compound; space group; system; functional; remark; result; lab value
ordered BeSe0.5S0.5; P-4m2; -; PET-OMAD-S (machine-learned potential); -; "shear sound speed (polycrystalline) 4.047 km/s; Debye temperature ΘD from the average sound velocity 535.0 K"; -
TiTaC; R3m; -; MACE-MPA-0 (machine-learned potential); -; lowest optical phonon frequency at Γ (imaginary shown as negative) 164.7 1/cm; -
beta-cristobalite silica; I-42d; -; DFT-PBEsol; doubtful; "lattice thermal conductivity at 300 K, averaged over x, y and z 12.31 W/(m K); phonon thermal conductivity perpendicular to the c-axis at 300 K 12.83 W/(m K); lattice thermal conductivity in the c direction at 300 K 11.26 W/(m K); average lattice thermal conductivity of the isotopically pure crystal at 300 K 12.33 W/(m K)"; "SiO2 (P3121): thermal conductivity = 6.21 W/(m K) (single crystal, in the basal plane, 300 K, TPRC recommended value from compiled measurements); SiO2 (amorphous, fused quartz glass): thermal conductivity = 1.4 W/(m K); SiO2 (quartz, P3121): thermal conductivity = 11.6 W/(m K) (single crystal, along c, 273 K)"
TaWMo2; Fm-3m; -; DFT-PBE; -; heat of formation -0.14 eV atom⁻¹; -
rock-salt tin antimonide; -; -; DFT (r2SCAN); -; "elastic stiffness c44 19.96 GPa; direction-averaged ωp 8.662 eV; direction-averaged ρλ 9.902 10⁻¹⁶ Ω m²; Poisson's ratio from the Hill-averaged bulk and shear moduli 0.274; vL (polycrystal) 3.770 km/s; shear sound speed (polycrystalline) 2.104 km/s"; -
Li3Ga2; R-3m; -; DFT (r2SCAN); -; electron-phonon resistivity at 300 K 12.4 μΩ cm; -
rock-salt lutetium monosulfide; -; +0.75% equibiaxial strain in (001); DFT (r2SCAN); -; "density of states within about 0.2 eV of the Fermi energy 0.409 states/eV per atom; avg. Fermi velocity vF 9.481 10⁵ m/s; direction-averaged ωp 7.292 eV; unscreened plasma energy in the basal plane 7.254 eV; bare c-axis plasma frequency ωp,c 7.366 eV; direction-averaged ρλ 9.492 10⁻¹⁶ Ω m²"; -
antifluorite lithium selenide; -; uniaxially strained by +1% along [111]; DFT-PBE; -; "ΔE vs. the undeformed cell 0.301 meV/atom; uniaxial normal stress (compression negative) 0.644 GPa"; -